First-principles data

| crystal | space group | case | theory | remark | average volume per atom [Å³ per atom] | lab value |
|---|---|---|---|---|---|---|
| ordered Al$_{0.5}$Ga$_{0.5}$ | P4/mmm, #123 | at 8 GPa | LDA | - | 14.9 | - |
| barium oxide | P4/nmm, #129 | - | rev-vdW-DF2 | doubtful | 20.7 | - |
| WCu | R-3m | - | EAM (force field) | - | 15.1 | - |
| yttrium niobate | P2$_{1}$, #4 | at 6 GPa | PBEsol | - | 11.3 | YNbO4 (C2/c) at ambient pressure: volume = 12.22 Å³/atom (diffraction) |
| manganese metagermanate ilmenite | - | at 15 GPa | rigid-ion Morse (force field) | - | 9.8 | MnGeO3 (Pbca) at ambient pressure: volume = 12.20 Å³/atom (diffraction) |
| MgZnSn2O6 | R3 | +1% biaxial strain in the (0001) plane | PBE | - | 12.0 | - |
| ordered W$_{0.75}$Mo$_{0.25}$O$_{3}$ | P4, #75 | -1% biaxial strain in the (001) plane | PET-OMAD-S (machine-learned potential) | - | 13.4 | - |
| CsRbSnF$_{6}$ | P3m1, #156 | -1% biaxial strain in the (10-10) plane | PET-MAD-S 1.6 (machine-learned potential) | - | 17.8 | - |